Hf3SnO8 (Pmm2) by GW (G₀W₀@PBE) => calculated energy gap 4.29 eV
Ni (Fm-3m), -2.25% uniaxial strain along [110], other dimensions held by PBEsol => DOS near EF (about ±0.2 eV) 1.581 states/eV per atom, ⟨vF⟩ 2.980 10⁵ m/s, spin polarization around the Fermi energy -78.92 %, largest atomic spin magnetic moment 0.685 μB, strain energy per atom 7.237 meV per atom, applied uniaxial stress (σ > 0 for tension) -10.19 GPa; vs measured: unstrained Ni (Fm-3m): ordered moment = 0.6 μB (for Ni, reduced to saturation at 0 K)
argutite (germanium(IV) oxide), starting from the rutile prototype by GW (G₀W₀@PBEsol) => calculated energy gap 3.09 eV; vs measured: band gap = 4.68 eV (rutile, 10 K, optical absorption)
CrFeO3 (R32) by PBE (remark: doubtful) => hole effective mass mh* harmonically averaged over directions 2.797 m_e
MoSi2-type Au2Al by EAM (force field) => min. optical phonon freq. at Γ (imag. as negative) 95.28 1/cm
wolfram by CHGNet 0.3.0 (machine-learned potential) => mean atomic volume 16.2 Å3/atom; vs measured: volume = 15.85 Å³/atom (298 K, diffraction)
Pt3In (Pm-3m), at the lattice parameters of Pt3Ag by PBE (remark: doubtful) => DOS near EF (about ±0.2 eV) 0.699 states/eV per atom
Mg3Pb3S4Se2 (Cm) by PBEsol => average distance from the Pb site to its 6 nearest neighbors 2.948 Å
tungsten diphosphide (C2/m), +1% [001] uniaxial strain by PBEsol => d_max from P to its first coordination shell 2.787 Å, average transverse strain -0.295 %
gadolinium(III) arsenate (I41/amd) by PBE+U => largest atomic spin magnetic moment 6.840 μB
Li4Cr3NiO8 (R-3m) by LDA (remark: not the ground state; doubtful) => DOS near EF (about ±0.4 eV) 0.355 states/eV per atom, spin polarization around the Fermi energy 76.98 %
LaSc2S4Cl (P4/mmm) by r2SCAN => average electron effective mass 0.71 m_e
eta2-AlCu by PBEsol => cell parameter a 11.97 Å, cell parameter along the b axis 4.072 Å, c-axis length 6.855 Å, ρ_calc 5.480 g/cm^3, average nearest-neighbor distance 2.450 Å, ∠(a, c) of the conventional cell 124.8 °; vs measured: density = 5.31 g/cm³ (η)
Ag3CuIn8 (C222) by PBE+D3(BJ) => DOS near EF (about ±0.4 eV) 0.374 states/eV per atom
In4PSb3 (P-4m2) by PBEsol (remark: without LO-TO splitting) => maximum zone-center phonon frequency (no LO-TO splitting) 271 1/cm
ordered ZnS0.5Se0.5 (P-4m2), -0.5% [100] uniaxial strain by SevenNet-l3i5 (machine-learned potential) => min. optical phonon freq. at Γ (imag. as negative) 78.11 1/cm
ZrGe2S2O4 (P1) by PBE => calculated energy gap 2.37 eV
ZrTaNbSi6 (P2) by PBE => calculated energy gap 0.00 eV
anatase (titanium(IV) oxide), (110)-plane biaxial strain: -2% by PET-OMat-S (machine-learned potential) => mean atomic volume 11.5 Å3/atom; vs measured: unstrained TiO2 (I41/amd): volume = 11.35 Å³/atom (298 K, diffraction)
Ge3Si2C3 (Pm) by PET-MAD-S 1.6 (machine-learned potential) => formation energy per atom 0.44 eV per atom
ordered PbZr0.5Ti0.5O3 (Imm2) by LDA (remark: doubtful: the cell's symmetry or starting geometry may have kept it from a lower structure) => average electron effective mass 0.83 m_e
YVAl6 (Cmcm), Amm2 order with 100% unlike pairs by PBEsol => DOS near EF (about ±0.4 eV) 0.433 states/eV per atom, energy relative to the I4mm ordering 52.47 meV per atom
Sr2PdAu3Ge4 (Ibam), Ibam-type order, 50% pairs of dissimilar atoms by r2SCAN => formation energy per atom -0.58 eV per atom
CaFeCoBi2 (I-4m2) by PET-OMat-S (machine-learned potential) => bulk modulus B 56 GPa
manganous chloride (C2/m), (001)-plane biaxial strain: -1% by LDA (remark: doubtful) => hole effective mass mh* harmonically averaged over directions 1.492 m_e
dhcp aluminium, initial space group P63/mmc by LDA (VWN) => DOS near EF (about ±0.2 eV) 0.416 states/eV per atom
HfSiC2 (R3m) by PBEsol => formation energy per atom -0.01 eV per atom
Sr2SnZrS2O4 (I4/m) by LDA => formation energy per atom -2.50 eV per atom
Sc2YN3 (Immm), at the lattice parameters of Sc2InN3 by PBE => average nearest-neighbor distance 2.242 Å, average distance from the Y site to its 6 nearest neighbors 2.333 Å
Hf2NbTa2C5 (Imm2), +2.25% shear strain between [100] and [001] by r2SCAN => calculated energy gap 0.00 eV
YMn6Sn6 (P6/mmm) by PBEsol (remark: doubtful: the average over energy may be far from the value at the Fermi level itself, and can even change the other way) => DOS near EF (about ±0.4 eV) 0.562 states/eV per atom, spin polarization around the Fermi energy -10.27 %
clinoenstatite (magnesium metasilicate) by PBEsol => shortest O nearest-neighbour distance 1.597 Å, d_max from O to its first coordination shell 1.690 Å